{"compound": "Ta0.25W0.75", "space_group": "#229", "system": "disordered solid solution", "method": "r²SCAN", "atomic volume [Å3/atom]": 16.3}
{"compound": "Cr3TiTe8", "space_group": "#166", "method": "r2SCAN+rVV10", "atomic volume [Å3/atom]": 27.0}
{"compound": "LaTi0.5Pd0.5O3", "space_group": "#62", "system": "disordered solid solution", "method": "r2SCAN+U", "atomic volume [Å3/atom]": 13.2}
{"compound": "Nb0.75Ta2.25B4", "space_group": "#71", "system": "disordered solid solution", "method": "r²SCAN", "atomic volume [Å3/atom]": 10.3}
{"compound": "Zr0.75Mn0.25O2", "space_group": "#14", "system": "disordered solid solution", "method": "r²SCAN", "atomic volume [Å3/atom]": 11.1}
{"compound": "NaTlSn2F6", "space_group": "R3", "method": "r2SCAN+rVV10", "atomic volume [Å3/atom]": 19.1}
{"compound": "Sr(Ag0.75Rh0.25)2Ge2", "space_group": "#139", "system": "disordered solid solution", "method": "r²SCAN", "atomic volume [Å3/atom]": 20.9}
{"compound": "LaAgAl", "space_group": "Pnma", "method": "r²SCAN", "atomic volume [Å3/atom]": 23.8}
{"compound": "Ag3In(PO4)2", "space_group": "C2/m", "method": "r²SCAN", "atomic volume [Å3/atom]": 12.6}
{"compound": "Pb0.875Fe0.125S", "space_group": "#225", "system": "disordered solid solution", "method": "r2SCAN+rVV10", "atomic volume [Å3/atom]": 25.5}
{"compound": "hexagonal GeO2", "method": "r²SCAN", "atomic volume [Å3/atom]": 13.6, "experimental value": "volume 13.53 Å³/atom (diffraction)"}
{"compound": "Ta5Ge0.75Ga2.25", "space_group": "#140", "system": "disordered solid solution", "method": "r²SCAN", "atomic volume [Å3/atom]": 16.6}
{"compound": "BeCdSi2As4", "space_group": "#82", "method": "r²SCAN", "atomic volume [Å3/atom]": 21.4}
{"compound": "B0.967Mn0.033N", "space_group": "#194", "system": "disordered solid solution", "method": "r2SCAN+rVV10", "remark": "The cell didn't keep the structure that is given, since its atoms moved up to 1.1 Å from their sites, so its values are those of a distorted form", "atomic volume [Å3/atom]": 9.1}
{"compound": "Sr0.476Ba0.524TiO3", "space_group": "Pm-3m", "system": "random alloy", "method": "r²SCAN", "remark": "The cell didn't keep the structure that is given, since the atoms of one kind of site moved 0.11 Å together, so its values are those of a distorted form", "atomic volume [Å3/atom]": 12.5}
{"compound": "Ti3Al0.75Ge0.25C2", "space_group": "#194", "system": "disordered solid solution", "method": "r²SCAN", "atomic volume [Å3/atom]": 12.6}
{"compound": "Ca2GeI6", "space_group": "#162", "method": "r2SCAN+rVV10", "atomic volume [Å3/atom]": 38.8}
{"compound": "AgPdBr4", "space_group": "#15", "method": "r2SCAN+rVV10", "atomic volume [Å3/atom]": 25.8}
{"compound": "MnRuO4", "space_group": "I41md", "method": "r²SCAN", "atomic volume [Å3/atom]": 9.9}
{"compound": "La3Ni2Rh2Ge4", "space_group": "Immm", "system": "random alloy", "method": "r²SCAN", "atomic volume [Å3/atom]": 19.9}
{"compound": "Cs2SnSe2S", "space_group": "C2/m", "method": "r2SCAN+rVV10", "atomic volume [Å3/atom]": 38.3}
{"compound": "BaWO4-II", "method": "r²SCAN", "atomic volume [Å3/atom]": 14.8}
{"compound": "Cu2CdSiSe3.583S0.417", "space_group": "#31", "system": "disordered solid solution", "method": "r²SCAN", "atomic volume [Å3/atom]": 22.0}
{"compound": "Zn0.375Mg0.625V2O4", "space_group": "#88", "system": "disordered solid solution", "method": "r2SCAN+U", "atomic volume [Å3/atom]": 10.7}